Within DFT (r2SCAN), MoO8V2 [Cm] is found to have a volume of 13 Å³ per atom. In experiments on MoO8V2 (Cmm2), the volume is 13.18 Å³/atom (diffraction).
Within DFT (r2SCAN), BaLa2MgO5 [I4/mcm] is found to have a volume of 15 Å³ per atom.